Simulation summary

| compound | symmetry | case | functional | remark | result | expt. |
|---|---|---|---|---|---|---|
| HfW2VN2 | P4mm | pressure: 6 GPa | DFT-LDA | - | volumetric strain -1.776 % | - |
| Al3As2Sb | C2221 | - | GGA-PBEsol | - | V/N 25 Å³/atom | - |
| SnGe2Te3 | Cm | -3% (100) biaxial strain, out-of-plane dimension fixed | PET-OMat-S (machine-learned potential) | - | strain energy per atom 17.46 meV atom⁻¹; mean in-plane stress σ_∥ (positive = tensile) -3.289 GPa | - |
| GaTe | - | ultrathin sheet | r2SCAN+rVV10 | - | hole effective mass m_h* harmonically averaged over directions 2.099 m0 | - |
| ReSSe | P-3m1 | - | MS2 | - | density of states N(E) averaged over approximately E_F ± 0.2 eV 0.624 states/eV per atom | - |
| beta-tridymite SiO2 | P6_3/mmc | - | GW (G₀W₀@PBE) | - | computed E_g^dir 8.502 eV | SiO2 (P42/mnm): optical gap = 8.75 eV (single crystal, 290 K, optical absorption threshold) |
| KLiNb2O6 | R32 | at 16 GPa | HSE06@PBE | - | computed E_g^dir 4.099 eV | - |
| PbCd2S3 | Cc | -2.4% uniaxial strain along [010] | HSE06@PBE | - | computed band-gap energy 2.5 eV | - |
| WMoS2Se2 | P-6m2 | - | PBE+D3(BJ) | - | lowest zone-center optical phonon frequency (negative if imaginary) 32.84 cm⁻¹ | - |
| MgSnO2 | P4mm | - | r²SCAN | - | computed band-gap energy 1.8 eV | - |
| Re2SSe3 | - | ultrathin sheet | DFT-LDA | doubtful | work function 4.4 eV | - |
| InAlO3 | P6_3/mmc | ε_biax = +1% in the (0001) plane | GGA-PBEsol | - | hole effective mass m_h* harmonically averaged over directions 1.388 m0; strain energy per atom 2.161 meV atom⁻¹; mean in-plane stress σ_∥ (positive = tensile) 3.123 GPa | - |
| LaAlSi | I4_1md | - | PBEsol+D3(BJ) | without LO-TO splitting | top zone-centre optical mode 445 cm⁻¹ | highest zone-centre phonon = 422 cm⁻¹ (body-centered tetragonal, LaPtGe-type, single crystal, 300 K, polarized Raman spectroscopy) |
| Ti2NbAl5 | Pmm2 | - | rev-vdW-DF2 | - | density of states N(E) averaged over approximately E_F ± 0.2 eV 0.475 states/eV per atom | - |
| AlGeSiO6 | P2 | ε_biax = +1.6% in the (001) plane | DFT-LDA | - | lattice parameter along the a axis 5.283 Å; lattice constant b 6.015 Å; unit-cell edge length c 5.154 Å; density 2.594 g/cm^3; average nearest-neighbor distance 1.666 Å; shortest Ge–neighbor distance in the first coordination shell 1.727 Å | - |
| SrF2 | Pnma | under +1.2% shear between [001] and [010] | GGA-PBE | without LO-TO splitting | top zone-centre optical mode 355 cm⁻¹ | unstrained SrF2 (fluorite, Fm-3m): highest zone-centre phonon = 383 cm⁻¹ (300 K) |